{"compound": "α-nitrogen", "space_group": "Pa-3, cubic", "system": "at 8 GPa", "expt.": "N2 (Pa-3): optical gap 8.5 eV (film, 6 K, VUV absorption)", "method": "HSE06+D3", "calculated band gap [eV]": 8.38}
{"compound": "MoW2NbS8", "space_group": "Pmm2, orthorhombic", "system": "applied [001]–[100] shear of +3.6%", "method": "rev-vdW-DF2", "calculated band gap [eV]": 0.00}
{"compound": "TiHf4SSe9", "space_group": "P3m1, trigonal", "method": "r2SCAN+D3(BJ)", "calculated band gap [eV]": 0.29}
{"compound": "C10H14N4O3", "space_group": "P-1, triclinic", "system": "at 2 GPa", "method": "HSE06+D3(BJ)", "remark": "doubtful: the cell isn't fully relaxed", "calculated band gap [eV]": 3.32}
{"compound": "Zn2AgHf", "space_group": "Fm-3m, cubic", "method": "HSE12", "calculated band gap [eV]": 0.00}
{"compound": "Al3SbO7", "space_group": "R3m", "method": "HSE06 hybrid DFT", "calculated band gap [eV]": 4.04}
{"compound": "KBrF6 (potassium hexafluorobromate)", "space_group": "R-3m, rhombohedral", "method": "TASK", "calculated band gap [eV]": 4.51}
{"compound": "wurtzite zinc telluride", "expt.": "ZnTe (P63mc): band gap 2.3 eV (nanostructure, micro-photoluminescence of single nanowires at room temperature)", "method": "HSE06 hybrid DFT", "calculated band gap [eV]": 2.42}
{"compound": "HgBaAsF", "space_group": "P4/nmm, tetragonal", "method": "MS0", "calculated band gap [eV]": 0.00}
{"compound": "KRbC2", "space_group": "Cc, monoclinic", "method": "HSEsol", "calculated band gap [eV]": 4.67}
{"compound": "BaGe4O9", "space_group": "P321", "system": "-0.8% biaxial strain in the (11-20) plane", "method": "HSE06 hybrid DFT", "calculated band gap [eV]": 5.26}
{"compound": "Ga3Co2Ta3", "space_group": "P-62m, hexagonal", "method": "WC", "calculated band gap [eV]": 0.00}
{"compound": "AlInS2", "space_group": "R3m", "method": "HSE06 hybrid DFT", "calculated band gap [eV]": 0.40}
{"compound": "Pt8SeS7", "space_group": "P1, triclinic", "system": "uniaxial strain ∥ [010]: +1.6%", "method": "GFN1-xTB (tight binding)", "calculated band gap [eV]": 0.15}
{"compound": "V7Ir", "space_group": "I4/mmm", "method": "r2SCAN+SOC", "calculated band gap [eV]": 0.00}
{"compound": "Ni2PtCo3Fe2", "space_group": "Cmmm, orthorhombic", "method": "HISS", "calculated band gap [eV]": 0.00}
{"compound": "PbGa3Co4", "space_group": "P4/mmm, tetragonal", "method": "PBEsol+DMFT", "calculated band gap [eV]": 0.00}
{"compound": "C2H3AuClN", "space_group": "P21/m", "system": "at 0.5 GPa", "method": "optB88-vdW", "calculated band gap [eV]": 3.21}
{"compound": "ZnCuAgY3Al3", "space_group": "P-6, hexagonal", "method": "DFT (PBEsol)", "calculated band gap [eV]": 0.00}
{"compound": "Cu6AgRh", "space_group": "Pmm2, orthorhombic", "method": "HSE06 hybrid DFT", "calculated band gap [eV]": 0.00}
{"compound": "C7H3F2N", "space_group": "P21/m, monoclinic", "system": "at 2 GPa", "method": "DFT-LDA", "calculated band gap [eV]": 3.03}
{"compound": "kotulskite (palladium monotelluride)", "system": "applied [1-100]–[0001] shear of +1.5%", "expt.": "unstrained PdTe (P63/mmc): band gap 0 eV (a metal, no gap)", "method": "WC", "calculated band gap [eV]": 0.00}
{"compound": "SnTiZrPb3O9", "space_group": "Cm, monoclinic", "system": "ε_biax = -1.5% in the (010) plane, all other strains zero", "method": "r2SCAN meta-GGA", "calculated band gap [eV]": 3.04}
{"compound": "RbAsF4", "space_group": "C2", "method": "rev-vdW-DF2", "calculated band gap [eV]": 4.75}